Calculated properties

GGA-PBE gives double perovskite MoMgBa2O6 a net magnetic moment of 0.00 μB/atom.
r2SCAN meta-GGA predicts that Cu2(SO4)3 in R-3 has a net magnetic moment of 0.24 μB/atom.
r2SCAN+rVV10 gives MnSiTe2 in Pmn2_1 a density of 5.11 g/cm³, an energy above competing phases of 187 meV/atom, a cohesive energy of 3.46 eV/atom and a states at Fermi level of 0.05 per eV per atom.
r2SCAN meta-GGA predicts that BeZrB in P6_3/mmc has a density of 5.24 g/cm³, an energy above competing phases of 20 meV/atom, a cohesive energy of 5.86 eV/atom and a states at Fermi level of 0.36 per eV per atom.
As measured, PON (alloy, I-42d) has a formation enthalpy of -371.7 kJ/mol (298 K, high-temperature solution calorimetry in sodium molybdate melt). r2SCAN+rVV10 gives PON in C2/m a formation energy of -1.28 eV/atom.
r2SCAN meta-GGA gives ReCaO3 in Pnma a largest atomic moment of 1.23 μB, a magnetisation of 0.00 T and a lead of parallel spins over the best other order of -361 meV per magnetic atom.
HSE06 hybrid DFT gives HfCu2TeS2 in C2/m a computed band gap of 0.25 eV.
r2SCAN+rVV10 gives CrMnO4 in P2_1/c a formation energy of -2.14 eV/atom.